Computed values

Ti<sub>2</sub>V<sub>3</sub>Rh (R-3m) by r²SCAN -> volume per atom 14.8 Å^3/atom
molybdenum diarsenide (Cmc2<sub>1</sub>) by PBEsol -> volume per atom 16.7 Å^3/atom [expt.: MoAs2 (C2): volume = 16.77 Å³/atom (diffraction)]